Al5GaN4P2 in No. 157
functional: DFT-r2SCAN
volume: 13.4 Å³/atom

NbSF2 in No. 123, Sc dopant on a Nb site (ScNb), 1 in every 8 substituted
functional: DFT-PBEsol
remark: doubtful
density of states within about 0.4 eV of the Fermi level: 0.392 states/eV per atom

ZrSnTe4 in No. 164
functional: rev-vdW-DF2
density of states within about 0.4 eV of the Fermi level: 0.446 states/eV per atom

ordered Mg0.25Zn0.75O in No. 8, (010) slab, 4.9 Å thick film
functional: DFT (LDA)
electron affinity: 4.32 eV

2H graphite (C), neutral lattice vacancy (VC) (site 1 of 2), +3% biaxial strain in the (0001) plane, 48-atom supercell
functional: DFT (LDA)
remark: doubtful: the moment doesn't fit the electron count, so bands are partly filled on this k-mesh
net spin moment of the cell: 2.412 μB
largest spin moment on one atom: 0.195 μB

alpha-PbF2, (001) slab, 7.6 Å thick film
functional: DFT (LDA)
remark: doubtful: it includes the strain energy of another functional's geometry
surface energy: 0.48 J/m2

TiO2 in Pnma, (001) surface, 18.0 Å film
functional: optB88-vdW
remark: doubtful: it includes the strain energy of another functional's geometry
surface energy: 0.82 J/m2
measured: TiO2 (rutile, P42/mnm): mean surface energy = 2.2 J/m² (surface enthalpy)

t-ZrO2, (100) slab, 9.0 Å thick film
functional: DFT-PBEsol
electron affinity: 2.12 eV
measured: ZrO2 (phase not stated): electron affinity = 2.4 eV

ordered Ga0.5Al0.5As in No. 156
functional: PET-MAD-S 1.6+D3(BJ) (machine-learned potential)
formation energy: -0.51 eV/atom

orthorhombic Sb2Se3 in Pnma, sheet, 1 layer
functional: PET-MAD-S 1.6+D3(BJ) (machine-learned potential)
cleavage energy: 0.44 J/m2

ordered Mg0.5Zn0.5O in No. 160, (11-20) slab, 8.2 Å thick film
functional: HSEsol
calculated smallest direct gap: 3.553 eV
measured: Mg0.5Zn0.5O (alloy, P63mc): band gap = 4.5 eV (film)

Al4P2AsSb in R3m, Se substituting for Sb, 1 in 4
functional: PBE0
calculated widest gap near the Fermi level: 1.253 eV
calculated gap between filled and empty levels: 0.000 eV

Cs2LiIrC6N6 in No. 225, neutral N-on-C antisite defect (NC), 32 atoms per supercell
functional: DFT-PBEsol
net spin moment of the cell: 1 μB
largest spin moment on one atom: 0.169 μB

D019 Mg0.25Cd0.75, (0001) slab, 7.5 Å thick film
functional: DFT-PBEsol
density of states within about 0.2 eV of the Fermi level: 0.472 states/eV per atom

Mg2PtSi in No. 194, (10-10) slab, 7.4 Å thick film
functional: DFT-PBE
work function: 3.58 eV

Tl2VCS in No. 187, (11-20) slab, 3.5 Å thick film
functional: HSEsol
magnetic moment: 0.20 μB/atom